Calculated properties

Crystal & Space group & experimental value & Functional & Remark & Result \\
\hline
V4O5F & C2 & - & r²SCAN+U & - & max. atomic moment 1.78 μ_B; spontaneous magnetization 0.00 T; lowest energy among non-FM spin configurations, referenced to FM -46 meV per magnetic atom \\
Ba2ScUO6 & Fm-3m & - & GGA-PBE & - & max. atomic moment 0.84 μ_B; spontaneous magnetization 0.07 T; lowest energy among non-FM spin configurations, referenced to FM 0.0 meV per magnetic atom \\
Mn3FeGeAs & Pmm2 & - & r²SCAN & - & max. atomic moment 3.83 μ_B; spontaneous magnetization 0.74 T; magnitude of the spin polarisation P at the Fermi energy 18 %; lowest energy among non-FM spin configurations, referenced to FM -89 meV per magnetic atom \\
Sr4MnBi3O & P4/nmm & - & r²SCAN & - & max. atomic moment 4.25 μ_B; spontaneous magnetization 0.00 T; magnitude of the spin polarisation P at the Fermi energy 0.0 %; lowest energy among non-FM spin configurations, referenced to FM -46 meV per magnetic atom \\
Co6O(PO4)4 & P-1 & - & r²SCAN+U & - & max. atomic moment 2.77 μ_B; spontaneous magnetization 0.00 T; lowest energy among non-FM spin configurations, referenced to FM -53 meV per magnetic atom \\
Be2CrF6 & P-1 & - & r²SCAN & - & max. atomic moment 2.81 μ_B; spontaneous magnetization 0.00 T; lowest energy among non-FM spin configurations, referenced to FM -277 meV per magnetic atom \\
Rb4EuSi2Te6 & C2 & - & GGA-PBE & - & max. atomic moment 6.88 μ_B; spontaneous magnetization 0.15 T; lowest energy among non-FM spin configurations, referenced to FM 0.0 meV per magnetic atom \\
KCrPO4 & C2/c & - & GGA-PBEsol & - & max. atomic moment 2.90 μ_B; spontaneous magnetization 0.00 T; lowest energy among non-FM spin configurations, referenced to FM -24 meV per magnetic atom \\
LiMnWCl6 & P312 & - & r²SCAN & the magnetic order is undecided & max. atomic moment 4.42 μ_B; spontaneous magnetization 0.00 T; lowest energy among non-FM spin configurations, referenced to FM -28 meV per magnetic atom \\
lanthanum manganite (LaMnO3) & Imma & LaMnO3 (perovskite, Pnma): ordered moment 3.9 μB (for Mn) & r²SCAN & - & max. atomic moment 3.39 μ_B; spontaneous magnetization 0.78 T; magnitude of the spin polarisation P at the Fermi energy 100 % \\
RbLiMn2P2 & P4/nmm & - & r²SCAN+rVV10 & - & max. atomic moment 3.72 μ_B; spontaneous magnetization 0.00 T; lowest energy among non-FM spin configurations, referenced to FM -519 meV per magnetic atom \\
Na2Ru3Rh3B4 & P6/mmm & - & r²SCAN & - & max. atomic moment 0.83 μ_B; spontaneous magnetization 0.23 T; magnitude of the spin polarisation P at the Fermi energy 38 %; lowest energy among non-FM spin configurations, referenced to FM 18 meV per magnetic atom \\
TiCuAl & P63/mmc & - & r²SCAN & - & max. atomic moment 0.51 μ_B; spontaneous magnetization 0.00 T; magnitude of the spin polarisation P at the Fermi energy 0.0 %; lowest energy among non-FM spin configurations, referenced to FM -5 meV per magnetic atom \\
FeCoP & Pnma & - & r²SCAN & - & max. atomic moment 2.15 μ_B; spontaneous magnetization 0.78 T; magnitude of the spin polarisation P at the Fermi energy 42 % \\
rhombohedral cuprous ferrite & - & ordered moment 4.4 μB (for Fe, by neutron diffraction), saturation moment per atom 1.25 μB (delafossite, rhombohedral, powder, in a saturating field, 8 K, pulsed-field magnetization) & r²SCAN+rVV10 & - & max. atomic moment 3.85 μ_B; spontaneous magnetization 0.00 T; lowest energy among non-FM spin configurations, referenced to FM -35 meV per magnetic atom \\
K3CrMn2P3 & C2/m & - & r²SCAN & - & max. atomic moment 3.86 μ_B; spontaneous magnetization 0.00 T; magnitude of the spin polarisation P at the Fermi energy 0.0 %; lowest energy among non-FM spin configurations, referenced to FM -349 meV per magnetic atom \\
NaCrTcO4 & Cm & - & r²SCAN+U & - & max. atomic moment 2.40 μ_B; spontaneous magnetization 0.00 T; lowest energy among non-FM spin configurations, referenced to FM -132 meV per magnetic atom \\
Sr2NiIrO6 & R-3 & - & r²SCAN+U & - & max. atomic moment 1.69 μ_B; spontaneous magnetization 0.00 T; lowest energy among non-FM spin configurations, referenced to FM -12 meV per magnetic atom \\
potassium vanadium trifluoride (KVF3) & I4/mcm & - & r²SCAN+rVV10 & - & max. atomic moment 2.23 μ_B; spontaneous magnetization 0.00 T; lowest energy among non-FM spin configurations, referenced to FM -43 meV per magnetic atom \\
FeVF8 & C2/m & - & r²SCAN+U & - & max. atomic moment 4.08 μ_B; spontaneous magnetization 0.00 T; lowest energy among non-FM spin configurations, referenced to FM -94 meV per magnetic atom \\
Ni2SBr2 & P63/mmc & - & r²SCAN+rVV10 & - & max. atomic moment 1.38 μ_B; spontaneous magnetization 0.00 T; lowest energy among non-FM spin configurations, referenced to FM -159.7 meV per magnetic atom \\
eta-Mn3N2 & I4/mmm & ordered moment 3.4 μB (for Mn, 11 K, neutron powder diffraction) & r²SCAN+rVV10 & - & max. atomic moment 3.36 μ_B; spontaneous magnetization 0.00 T; magnitude of the spin polarisation P at the Fermi energy 0.0 %; lowest energy among non-FM spin configurations, referenced to FM -258 meV per magnetic atom \\
RbAgNi2F6 & R32 & - & r²SCAN & - & max. atomic moment 1.69 μ_B; spontaneous magnetization 0.00 T; lowest energy among non-FM spin configurations, referenced to FM -99 meV per magnetic atom \\
Li2Ni2Tc2O7 & C2/m & - & r²SCAN+U & - & max. atomic moment 1.66 μ_B; spontaneous magnetization 0.00 T; lowest energy among non-FM spin configurations, referenced to FM -128 meV per magnetic atom \\